compound  space group  system  method  remark  calculated band gap [eV]  experimental value
strontium zinc oxide  Pnma  (100) surface, 5.8 Å thick film  HSE03  doubtful: the cells may differ in a second way, such as a distortion that only some of them made, so their differences needn't come from the stated change  2.75  SrZnO2 (Pnma): band gap 3.95 eV (nanostructure, optical absorption edge)
B2 CaCd  Pm-3m  -  HSE06  -  0.00  -
Cd4TeS2Se  Cm  -  HSE06  -  1.32  -
YSc2Al3N6  P2/m  -  HSE06  -  1.86  -
PtTa2S4Se2  C2/m  -  HSE06+D3(BJ)  -  0.00  -
HfZrTaS6  Cm  sheet, 2 layers  LDA  -  0.00  -
Rb2NbO3F  -  (100)-cut slab, ca. 10 Å thick  r2SCAN  -  0.71  -
ZrNi4P2  P4_2/mnm  (001) surface, 8.9 Å thick film  vdW-DF3-opt2  -  0.00  -
Na2Fe2OSe2  I4/mmm  (100) surface, 6.0 Å thick film  HSE12s  -  0.00  -
Ga2Se2Te  I4_1md  -  HSE06  -  2.66  -
Nb2Te  P4/nmm  two-dimensional structure, N = 2 layers  HSE06+D3(BJ)  -  0.00  -
PbSn4SeTe4  I4/mmm  (100) surface, 4.4 Å film  HSE06  -  1.52  -
InAuNiSn  C2/m  (010) surface, 10.3 Å film  HSE06  -  0.00  -
NbMo  P4/nmm  (100) surface, 4.5 Å film  HSE06  -  0.00  -
cubic magnesium silicide  -  (311) surface, 17.2 Å thick film  HSE06  -  0.38  bulk Mg2Si (antifluorite, Fm-3m): band gap 0.77 eV (0 K)
MnAsSe2S2  P-1  -  rev-vdW-DF2  -  0.00  -